Relaxed structures from a DFT study of W on Ga's site in GaN (P63mc)

They can include metastable forms and reference structures, such as a clean host or a free molecule. Learned potentials proposed many of the starting structures, and made any amorphous part.

A periodic cell (Ga35N36W, charge -1), relaxed in r2SCAN with forces of up to 0.18 eV/Å left:
72
Lattice="9.5516 0 0 4.7758 8.2719 0 0 0 10.3689" pbc="T T T"
Ga 3.216 1.839 0.028
Ga 6.344 1.837 0.041
Ga 4.811 4.602 0.005
Ga 7.969 4.625 0.013
Ga 11.195 4.604 0.019
Ga 12.729 7.3 0.035
Ga 6.395 7.362 0.013
Ga 9.573 7.357 0.002
N 9.533 1.786 1.875
N 3.192 1.828 1.975
N 6.36 1.829 1.985
N 4.792 4.589 1.956
N 7.973 4.591 1.954
N 11.15 4.576 1.965
N 6.38 7.336 1.954
N 9.563 7.345 1.955
N 12.737 7.321 1.978
Ga 1.573 0.913 2.569
Ga 4.776 0.908 2.617
Ga 7.966 0.903 2.595
Ga 9.551 3.615 2.55
Ga 3.201 3.667 2.596
Ga 6.378 3.666 2.599
Ga 4.787 6.426 2.605
Ga 7.974 6.428 2.591
Ga 11.143 6.415 2.605
N 1.602 0.916 4.542
N 3.211 3.674 4.54
N 6.381 3.673 4.547
N 9.568 3.662 4.52
N 7.976 6.436 4.538
N 4.788 0.911 4.562
N 7.968 0.91 4.563
N 4.791 6.428 4.554
N 11.151 6.432 4.55
Ga 3.194 1.838 5.18
Ga 6.381 1.836 5.189
Ga 9.564 1.831 5.186
Ga 4.795 4.595 5.197
Ga 7.975 4.595 5.158
Ga 11.167 4.588 5.156
Ga 9.565 7.349 5.197
Ga 12.747 7.344 5.189
Ga 6.382 7.351 5.182
N 3.213 1.845 7.126
N 6.385 1.839 7.14
N 4.804 4.595 7.148
N 7.964 4.608 7.106
N 11.188 4.599 7.102
N 6.387 7.341 7.13
N 9.573 7.35 7.147
N 12.754 7.343 7.138
N 9.577 1.842 7.176
Ga 9.571 3.725 7.702
Ga 1.64 0.9 7.767
Ga 4.793 0.921 7.781
Ga 7.96 0.903 7.773
Ga 3.209 3.675 7.778
Ga 6.399 3.671 7.782
Ga 4.796 6.436 7.785
Ga 7.976 6.433 7.774
Ga 11.165 6.421 7.776
N 7.84 0.817 9.717
N 1.685 0.912 9.704
N 4.785 0.921 9.731
N 3.222 3.679 9.735
N 6.404 3.672 9.738
N 9.592 3.813 9.65
N 4.799 6.444 9.741
N 7.973 6.444 9.726
N 11.154 6.415 9.728
W 9.472 1.894 10.093

A periodic cell (Ga35N36W, charge -1, atomic moments summing to 1.8 μB), relaxed in r2SCAN with forces of up to 0.25 eV/Å left:
72
Lattice="9.5516 0 0 4.7758 8.2719 0 0 0 10.3689" pbc="T T T"
Ga 3.234 1.851 0.024
Ga 6.327 1.853 0.026
Ga 4.782 4.598 0.005
Ga 7.934 4.632 0.025
Ga 11.181 4.625 0.025
Ga 6.392 7.306 0.021
Ga 12.73 7.308 0.023
Ga 9.556 7.354 0.007
N 9.556 1.832 1.89
N 3.195 1.841 1.965
N 6.365 1.841 1.966
N 4.781 4.595 1.954
N 7.961 4.599 1.964
N 11.152 4.598 1.964
N 6.375 7.346 1.962
N 12.739 7.347 1.962
N 9.557 7.355 1.955
Ga 1.604 0.913 2.594
Ga 4.779 0.913 2.61
Ga 7.955 0.913 2.597
Ga 3.193 3.678 2.605
Ga 6.367 3.679 2.606
Ga 9.556 3.68 2.595
Ga 4.78 6.427 2.603
Ga 7.971 6.435 2.606
Ga 11.142 6.435 2.606
N 1.59 0.923 4.549
N 4.78 6.432 4.549
N 7.967 6.437 4.55
N 11.145 6.436 4.55
N 4.78 0.918 4.553
N 7.969 0.922 4.553
N 3.192 3.682 4.551
N 6.369 3.681 4.552
N 9.556 3.67 4.552
Ga 3.192 1.845 5.175
Ga 6.371 1.844 5.178
Ga 9.557 1.84 5.204
Ga 4.781 4.599 5.193
Ga 7.961 4.598 5.178
Ga 11.153 4.598 5.179
Ga 6.371 7.35 5.176
Ga 12.741 7.349 5.179
Ga 9.558 7.354 5.19
N 3.199 1.847 7.126
N 6.363 1.848 7.13
N 4.782 4.598 7.144
N 7.956 4.603 7.13
N 11.158 4.602 7.131
N 6.374 7.345 7.128
N 12.74 7.345 7.132
N 9.559 7.355 7.14
N 9.557 1.841 7.198
Ga 1.634 0.899 7.733
Ga 7.928 0.9 7.733
Ga 9.556 3.718 7.737
Ga 4.78 0.92 7.768
Ga 3.19 3.678 7.775
Ga 6.372 3.679 7.777
Ga 4.781 6.434 7.775
Ga 7.966 6.436 7.769
Ga 11.148 6.433 7.77
N 1.681 0.873 9.704
N 4.781 0.916 9.722
N 7.888 0.878 9.712
N 3.188 3.678 9.73
N 6.376 3.678 9.732
N 9.558 3.759 9.714
N 4.782 6.438 9.729
N 7.975 6.437 9.717
N 11.143 6.435 9.724
W 9.563 1.828 10.205

A periodic cell (Ga35N36W, net moment 3 μB), relaxed in HSE06 with forces of up to 0.17 eV/Å left:
72
Lattice="9.5516 0 0 4.7758 8.2719 0 0 0 10.3689" pbc="T T T"
Ga 3.233 1.851 0.019
Ga 6.331 1.851 0.02
Ga 4.783 4.597 0.003
Ga 7.938 4.63 0.021
Ga 11.179 4.626 0.022
Ga 6.389 7.309 0.019
Ga 12.731 7.311 0.021
Ga 9.557 7.353 0.005
N 9.552 1.839 1.92
N 3.19 1.84 1.961
N 6.365 1.84 1.961
N 4.78 4.595 1.953
N 7.959 4.6 1.962
N 11.151 4.598 1.964
N 6.372 7.349 1.96
N 12.739 7.349 1.962
N 9.556 7.354 1.954
Ga 1.606 0.913 2.599
Ga 4.778 0.913 2.603
Ga 7.949 0.912 2.601
Ga 3.192 3.679 2.603
Ga 6.367 3.679 2.604
Ga 9.554 3.691 2.604
Ga 4.779 6.428 2.601
Ga 7.969 6.438 2.604
Ga 11.142 6.436 2.605
N 4.782 0.919 4.548
N 3.194 3.682 4.549
N 4.782 6.432 4.547
N 7.969 6.438 4.549
N 11.148 6.437 4.55
N 1.593 0.924 4.551
N 7.969 0.923 4.553
N 6.371 3.682 4.55
N 9.558 3.676 4.556
Ga 3.195 1.846 5.173
Ga 6.37 1.845 5.176
Ga 9.557 1.841 5.195
Ga 4.783 4.599 5.192
Ga 7.961 4.601 5.179
Ga 11.156 4.6 5.179
Ga 6.373 7.348 5.174
Ga 12.743 7.349 5.177
Ga 9.559 7.356 5.188
N 3.197 1.843 7.125
N 6.362 1.844 7.13
N 4.78 4.595 7.145
N 7.957 4.6 7.134
N 11.155 4.599 7.134
N 6.372 7.342 7.127
N 12.739 7.343 7.131
N 9.556 7.353 7.14
N 9.555 1.837 7.185
Ga 1.63 0.899 7.725
Ga 7.931 0.901 7.73
Ga 9.555 3.71 7.737
Ga 4.779 0.918 7.769
Ga 3.188 3.676 7.775
Ga 6.371 3.676 7.777
Ga 4.78 6.432 7.774
Ga 7.965 6.435 7.771
Ga 11.147 6.433 7.771
N 1.668 0.881 9.704
N 4.782 0.916 9.725
N 7.905 0.885 9.714
N 3.189 3.678 9.733
N 6.378 3.677 9.734
N 9.56 3.743 9.719
N 4.783 6.437 9.731
N 7.973 6.438 9.723
N 11.146 6.436 9.727
W 9.568 1.824 10.234

A periodic cell (Ga35N36W, charge -1), relaxed in HSE06 with forces of up to 0.18 eV/Å left:
72
Lattice="9.5516 0 0 4.7758 8.2719 0 0 0 10.3689" pbc="T T T"
Ga 3.219 1.84 0.04
Ga 7.969 4.615 0.006
Ga 11.172 4.602 0.017
Ga 6.401 7.347 0.017
Ga 12.724 7.321 0.041
Ga 6.347 1.835 0.051
N 9.542 1.765 1.884
N 3.198 1.827 1.987
N 6.358 1.828 1.997
N 4.788 4.584 1.954
N 7.972 4.581 1.954
N 11.15 4.575 1.964
N 6.383 7.324 1.964
N 9.561 7.342 1.951
N 12.734 7.311 1.986
Ga 9.558 3.592 2.526
Ga 1.573 0.91 2.565
Ga 4.779 0.902 2.618
Ga 7.977 0.9 2.58
Ga 3.198 3.666 2.596
Ga 6.376 3.665 2.597
Ga 4.786 6.42 2.601
Ga 7.979 6.419 2.591
Ga 11.14 6.411 2.603
N 1.606 0.916 4.545
N 3.21 3.676 4.544
N 6.378 3.674 4.547
N 9.568 3.664 4.517
N 7.981 6.436 4.54
N 4.793 0.911 4.567
N 7.976 0.914 4.557
N 4.792 6.426 4.553
N 11.155 6.436 4.55
Ga 3.197 1.837 5.181
Ga 6.39 1.834 5.192
Ga 9.568 1.835 5.188
Ga 4.794 4.595 5.201
Ga 7.974 4.593 5.152
Ga 11.164 4.591 5.155
Ga 9.568 7.349 5.199
Ga 6.384 7.35 5.177
Ga 12.751 7.351 5.189
N 3.208 1.844 7.127
N 6.387 1.84 7.14
N 7.948 4.615 7.095
N 11.186 4.614 7.098
N 6.381 7.342 7.123
N 12.753 7.351 7.136
N 9.578 1.861 7.17
N 4.793 4.597 7.153
N 9.567 7.353 7.151
Ga 9.563 3.743 7.697
Ga 1.627 0.901 7.78
Ga 4.794 0.928 7.787
Ga 7.973 0.91 7.822
Ga 3.196 3.674 7.777
Ga 6.391 3.671 7.781
Ga 4.79 6.446 7.789
Ga 7.967 6.436 7.775
Ga 11.167 6.434 7.78
N 9.575 3.841 9.621
N 7.818 0.831 9.749
N 1.739 0.869 9.703
N 4.786 0.925 9.737
N 3.209 3.68 9.733
N 6.39 3.675 9.738
N 4.792 6.447 9.746
N 7.972 6.436 9.724
N 11.156 6.422 9.731
W 9.543 1.889 10.023
Ga 4.797 4.603 10.368
Ga 9.567 7.356 10.361

A periodic cell (Ga35N36W, charge -1), relaxed in HSE06 with forces of up to 0.30 eV/Å left:
72
Lattice="9.5516 0 0 4.7758 8.2719 0 0 0 10.3689" pbc="T T T"
Ga 3.211 1.83 0.024
Ga 6.353 1.832 0.026
Ga 4.801 4.586 0.001
Ga 7.952 4.627 0.026
Ga 11.197 4.619 0.028
Ga 6.393 7.344 0.02
Ga 12.741 7.305 0.028
N 9.561 1.824 1.889
N 3.2 1.833 1.969
N 6.369 1.83 1.968
N 4.79 4.588 1.955
N 7.971 4.601 1.969
N 11.159 4.591 1.97
N 6.38 7.343 1.964
N 9.565 7.346 1.951
N 12.747 7.337 1.971
Ga 1.584 0.923 2.573
Ga 4.785 0.907 2.604
Ga 7.986 0.925 2.574
Ga 9.558 3.645 2.572
Ga 3.201 3.669 2.598
Ga 6.38 3.669 2.595
Ga 4.79 6.424 2.6
Ga 7.975 6.437 2.602
Ga 11.151 6.43 2.604
N 1.603 0.917 4.548
N 7.978 0.914 4.545
N 3.207 3.673 4.545
N 6.382 3.673 4.544
N 9.569 3.664 4.544
N 4.794 6.423 4.549
N 7.978 6.435 4.549
N 11.153 6.432 4.549
N 4.789 0.91 4.551
Ga 3.198 1.835 5.178
Ga 6.384 1.833 5.172
Ga 9.566 1.831 5.199
Ga 4.794 4.59 5.194
Ga 7.974 4.594 5.166
Ga 11.166 4.591 5.166
Ga 9.567 7.349 5.194
Ga 12.753 7.346 5.171
Ga 6.382 7.35 5.179
N 3.207 1.838 7.127
N 6.371 1.837 7.123
N 4.796 4.587 7.147
N 7.965 4.6 7.116
N 11.177 4.596 7.114
N 6.381 7.338 7.13
N 9.566 7.346 7.147
N 12.75 7.328 7.12
N 9.569 1.828 7.201
Ga 7.935 0.888 7.746
Ga 9.568 3.716 7.72
Ga 1.642 0.894 7.776
Ga 4.788 0.918 7.775
Ga 3.2 3.667 7.777
Ga 6.392 3.665 7.776
Ga 4.791 6.428 7.778
Ga 7.969 6.428 7.775
Ga 11.162 6.422 7.773
N 7.861 0.828 9.698
N 1.673 0.887 9.718
N 4.787 0.915 9.728
N 3.206 3.67 9.735
N 6.397 3.666 9.732
N 9.581 3.83 9.669
N 4.796 6.429 9.736
N 7.971 6.438 9.726
N 11.161 6.426 9.728
W 9.48 1.913 10.107
Ga 9.567 7.348 10.366

A periodic cell (Ga35N36W, charge -1, net moment 2 μB), relaxed in HSE06 with forces of up to 0.18 eV/Å left:
72
Lattice="9.5516 0 0 4.7758 8.2719 0 0 0 10.3689" pbc="T T T"
Ga 3.231 1.851 0.025
Ga 6.328 1.852 0.026
Ga 4.782 4.598 0.005
Ga 7.935 4.63 0.025
Ga 11.178 4.623 0.025
Ga 6.389 7.307 0.023
Ga 12.73 7.31 0.024
Ga 9.556 7.354 0.007
N 9.556 1.833 1.884
N 3.195 1.841 1.966
N 6.365 1.841 1.966
N 4.781 4.596 1.955
N 7.96 4.6 1.965
N 11.153 4.599 1.964
N 6.375 7.347 1.963
N 12.739 7.347 1.963
N 9.557 7.355 1.956
Ga 1.603 0.914 2.592
Ga 4.78 0.913 2.609
Ga 7.956 0.914 2.593
Ga 3.193 3.679 2.605
Ga 6.367 3.679 2.606
Ga 9.556 3.681 2.592
Ga 4.78 6.428 2.603
Ga 7.971 6.436 2.607
Ga 11.142 6.435 2.606
N 1.591 0.923 4.547
N 7.969 0.922 4.55
N 4.781 6.432 4.55
N 4.781 0.918 4.553
N 3.194 3.682 4.552
N 6.369 3.682 4.553
N 9.557 3.671 4.55
N 7.968 6.437 4.551
N 11.146 6.436 4.55
Ga 3.192 1.845 5.173
Ga 6.372 1.844 5.175
Ga 9.556 1.84 5.198
Ga 4.782 4.599 5.194
Ga 7.963 4.598 5.177
Ga 11.154 4.598 5.178
Ga 12.742 7.349 5.177
Ga 6.372 7.35 5.174
Ga 9.559 7.355 5.191
N 3.198 1.846 7.126
N 6.363 1.846 7.129
N 4.782 4.597 7.147
N 7.956 4.603 7.131
N 11.157 4.602 7.132
N 6.374 7.344 7.128
N 12.738 7.345 7.132
N 9.558 7.354 7.142
N 9.556 1.84 7.193
Ga 1.633 0.899 7.731
Ga 7.929 0.9 7.732
Ga 9.556 3.716 7.736
Ga 4.779 0.92 7.77
Ga 3.188 3.677 7.777
Ga 6.373 3.677 7.778
Ga 4.78 6.436 7.776
Ga 7.965 6.436 7.772
Ga 11.148 6.433 7.773
N 1.675 0.876 9.706
N 4.78 0.916 9.726
N 7.894 0.882 9.714
N 3.187 3.677 9.733
N 6.375 3.677 9.734
N 9.557 3.751 9.717
N 4.781 6.438 9.731
N 7.972 6.437 9.722
N 11.144 6.435 9.728
W 9.565 1.825 10.19

A periodic cell (Ga35N36W, net moment 3 μB), relaxed in DD-RSH-CAM with forces of up to 0.15 eV/Å left:
72
Lattice="9.5516 0 0 4.7758 8.2719 0 0 0 10.3689" pbc="T T T"
Ga 3.232 1.851 0.018
Ga 6.332 1.851 0.019
Ga 4.783 4.597 0.001
Ga 7.938 4.63 0.02
Ga 11.178 4.625 0.021
Ga 6.389 7.309 0.017
Ga 12.731 7.312 0.019
Ga 9.557 7.353 0.004
N 9.552 1.839 1.927
N 3.191 1.84 1.96
N 6.365 1.84 1.96
N 4.78 4.595 1.952
N 7.959 4.6 1.962
N 11.151 4.598 1.963
N 6.372 7.349 1.96
N 12.739 7.348 1.961
N 9.556 7.353 1.953
Ga 1.609 0.912 2.6
Ga 4.778 0.913 2.603
Ga 7.947 0.911 2.602
Ga 3.192 3.679 2.602
Ga 6.367 3.679 2.602
Ga 9.554 3.693 2.603
Ga 4.779 6.427 2.6
Ga 7.969 6.437 2.603
Ga 11.142 6.436 2.604
N 4.782 0.919 4.548
N 3.194 3.682 4.549
N 6.371 3.682 4.55
N 4.782 6.432 4.547
N 7.969 6.438 4.549
N 11.148 6.438 4.55
N 1.593 0.924 4.553
N 7.97 0.923 4.554
N 9.558 3.675 4.557
Ga 3.196 1.846 5.172
Ga 6.37 1.845 5.175
Ga 9.557 1.841 5.197
Ga 4.783 4.599 5.19
Ga 7.961 4.601 5.178
Ga 11.157 4.6 5.178
Ga 6.373 7.348 5.174
Ga 12.744 7.348 5.176
Ga 9.559 7.356 5.187
N 3.197 1.843 7.126
N 6.362 1.843 7.13
N 4.78 4.595 7.145
N 7.957 4.6 7.133
N 11.154 4.599 7.133
N 6.372 7.342 7.128
N 12.738 7.343 7.131
N 9.556 7.352 7.14
N 9.555 1.837 7.189
Ga 1.631 0.899 7.726
Ga 7.93 0.9 7.729
Ga 9.556 3.711 7.736
Ga 4.779 0.918 7.768
Ga 3.189 3.676 7.774
Ga 6.371 3.676 7.775
Ga 4.78 6.432 7.773
Ga 7.965 6.435 7.771
Ga 11.147 6.433 7.77
N 1.662 0.885 9.707
N 4.782 0.916 9.725
N 7.91 0.888 9.715
N 3.189 3.678 9.732
N 6.378 3.677 9.734
N 9.56 3.739 9.719
N 4.783 6.438 9.731
N 7.973 6.438 9.723
N 11.146 6.436 9.727
W 9.565 1.827 10.246

A periodic cell (Ga35N36W, charge -1), relaxed in DD-RSH-CAM with forces of up to 0.33 eV/Å left:
72
Lattice="9.5516 0 0 4.7758 8.2719 0 0 0 10.3689" pbc="T T T"
Ga 3.22 1.837 0.041
Ga 7.969 4.612 0.006
Ga 11.163 4.602 0.013
Ga 6.405 7.337 0.019
Ga 12.722 7.33 0.037
Ga 6.347 1.832 0.051
N 9.545 1.771 1.881
N 3.199 1.828 1.99
N 6.359 1.829 1.999
N 4.786 4.584 1.956
N 7.972 4.579 1.958
N 11.149 4.577 1.964
N 6.382 7.325 1.97
N 9.56 7.343 1.953
N 12.736 7.315 1.985
Ga 9.56 3.591 2.525
Ga 1.569 0.915 2.561
Ga 4.781 0.904 2.618
Ga 7.985 0.906 2.57
Ga 3.196 3.666 2.596
Ga 6.375 3.666 2.598
Ga 4.786 6.42 2.6
Ga 7.978 6.418 2.591
Ga 11.141 6.414 2.599
N 1.605 0.917 4.546
N 3.209 3.677 4.546
N 6.377 3.676 4.549
N 9.568 3.667 4.523
N 7.981 6.436 4.541
N 11.154 6.437 4.548
N 4.793 0.911 4.568
N 7.976 0.916 4.554
N 4.792 6.427 4.554
Ga 3.195 1.837 5.181
Ga 6.39 1.834 5.191
Ga 9.567 1.838 5.188
Ga 4.792 4.595 5.202
Ga 7.973 4.593 5.154
Ga 11.162 4.593 5.157
Ga 9.567 7.349 5.199
Ga 6.384 7.351 5.175
Ga 12.751 7.354 5.186
N 3.207 1.844 7.127
N 6.385 1.84 7.14
N 7.945 4.613 7.098
N 11.184 4.615 7.1
N 6.379 7.34 7.122
N 12.753 7.35 7.134
N 9.575 1.863 7.175
N 4.791 4.598 7.157
N 9.565 7.353 7.152
Ga 9.564 3.745 7.702
Ga 1.625 0.898 7.782
Ga 4.793 0.929 7.788
Ga 7.973 0.908 7.83
Ga 3.193 3.673 7.777
Ga 6.388 3.67 7.782
Ga 4.788 6.448 7.79
Ga 7.966 6.434 7.775
Ga 11.168 6.436 7.78
N 9.567 3.845 9.621
N 1.767 0.842 9.698
N 4.787 0.926 9.739
N 3.204 3.679 9.737
N 6.387 3.673 9.741
N 7.976 6.43 9.726
N 11.157 6.424 9.732
N 7.809 0.837 9.751
N 4.79 6.446 9.75
W 9.577 1.871 9.988
Ga 4.793 4.602 10.367
Ga 9.566 7.356 10.359

A periodic cell (Ga35N36W, charge -1, net moment 2 μB), relaxed in DD-RSH-CAM with forces of up to 0.33 eV/Å left:
72
Lattice="9.5516 0 0 4.7758 8.2719 0 0 0 10.3689" pbc="T T T"
Ga 3.225 1.835 0.026
Ga 6.368 1.829 0.029
Ga 4.781 4.584 0
Ga 7.94 4.624 0.021
Ga 11.174 4.615 0.027
Ga 6.393 7.306 0.018
Ga 12.739 7.338 0.025
N 9.548 1.827 1.899
N 3.201 1.831 1.97
N 6.367 1.834 1.974
N 4.786 4.589 1.955
N 7.967 4.594 1.966
N 11.156 4.599 1.971
N 6.378 7.344 1.963
N 9.562 7.346 1.952
N 12.745 7.339 1.97
Ga 1.581 0.931 2.568
Ga 4.787 0.906 2.605
Ga 7.98 0.92 2.576
Ga 9.566 3.648 2.571
Ga 3.194 3.671 2.593
Ga 6.375 3.67 2.598
Ga 4.785 6.425 2.598
Ga 7.974 6.433 2.599
Ga 11.151 6.434 2.604
N 1.599 0.918 4.542
N 3.199 3.675 4.544
N 6.375 3.673 4.547
N 9.564 3.669 4.544
N 4.786 6.424 4.549
N 7.98 6.433 4.545
N 4.792 0.91 4.553
N 7.974 0.917 4.551
N 11.153 6.434 4.552
Ga 3.198 1.835 5.168
Ga 6.384 1.835 5.183
Ga 9.563 1.835 5.195
Ga 4.788 4.591 5.191
Ga 7.968 4.592 5.165
Ga 11.157 4.593 5.168
Ga 6.38 7.345 5.162
Ga 9.566 7.348 5.194
Ga 12.749 7.351 5.181
N 3.209 1.836 7.119
N 6.375 1.837 7.135
N 4.783 4.59 7.145
N 7.95 4.598 7.114
N 11.164 4.597 7.119
N 6.379 7.325 7.112
N 9.563 7.347 7.15
N 12.747 7.34 7.133
N 9.563 1.831 7.2
Ga 1.644 0.884 7.723
Ga 9.557 3.718 7.724
Ga 4.791 0.918 7.776
Ga 7.942 0.895 7.79
Ga 3.188 3.666 7.773
Ga 6.377 3.668 7.778
Ga 4.785 6.429 7.777
Ga 7.967 6.424 7.77
Ga 11.16 6.426 7.777
N 1.725 0.831 9.674
N 4.794 0.917 9.732
N 7.912 0.88 9.741
N 3.187 3.666 9.729
N 6.379 3.669 9.738
N 9.55 3.821 9.673
N 4.787 6.428 9.736
N 7.974 6.431 9.723
N 11.162 6.432 9.732
W 9.666 1.897 10.124
Ga 9.567 7.348 10.365

A periodic cell (Ga35N36W, charge -1, net moment 2 μB), relaxed in DD-RSH-CAM with forces of up to 0.11 eV/Å left:
72
Lattice="9.5516 0 0 4.7758 8.2719 0 0 0 10.3689" pbc="T T T"
Ga 3.23 1.849 0.021
Ga 6.332 1.85 0.022
Ga 4.781 4.596 0.004
Ga 7.938 4.629 0.02
Ga 11.176 4.623 0.021
Ga 6.388 7.31 0.018
Ga 12.731 7.314 0.02
Ga 9.556 7.352 0.005
N 9.553 1.837 1.906
N 3.19 1.84 1.964
N 6.367 1.84 1.964
N 4.78 4.596 1.956
N 7.961 4.6 1.962
N 11.15 4.598 1.964
N 6.373 7.351 1.961
N 9.557 7.354 1.957
N 12.74 7.351 1.962
Ga 1.601 0.915 2.595
Ga 4.779 0.915 2.604
Ga 7.955 0.915 2.598
Ga 3.191 3.679 2.602
Ga 6.368 3.679 2.603
Ga 9.555 3.684 2.596
Ga 4.78 6.429 2.6
Ga 7.968 6.437 2.602
Ga 11.145 6.436 2.603
N 1.594 0.923 4.549
N 4.78 6.432 4.549
N 7.968 6.437 4.548
N 11.147 6.437 4.549
N 4.781 0.918 4.55
N 7.966 0.921 4.552
N 3.191 3.681 4.551
N 6.37 3.68 4.551
N 9.557 3.676 4.552
Ga 3.193 1.844 5.174
Ga 6.37 1.843 5.178
Ga 9.556 1.84 5.188
Ga 4.782 4.598 5.191
Ga 7.962 4.599 5.178
Ga 11.154 4.599 5.179
Ga 6.372 7.349 5.173
Ga 12.742 7.349 5.179
Ga 9.559 7.354 5.189
N 3.198 1.844 7.128
N 6.365 1.844 7.133
N 4.781 4.596 7.144
N 7.956 4.601 7.133
N 11.155 4.6 7.135
N 6.373 7.343 7.128
N 12.738 7.346 7.135
N 9.557 7.354 7.143
N 9.556 1.839 7.186
Ga 1.63 0.899 7.726
Ga 7.934 0.903 7.733
Ga 9.555 3.711 7.734
Ga 4.779 0.919 7.769
Ga 3.189 3.677 7.775
Ga 6.372 3.677 7.777
Ga 4.78 6.433 7.775
Ga 7.965 6.435 7.771
Ga 11.148 6.432 7.772
N 1.664 0.882 9.704
N 4.782 0.916 9.727
N 7.914 0.894 9.72
N 3.186 3.676 9.733
N 6.376 3.676 9.736
N 9.557 3.736 9.718
N 4.781 6.436 9.732
N 7.971 6.437 9.724
N 11.146 6.436 9.729
W 9.576 1.826 10.227
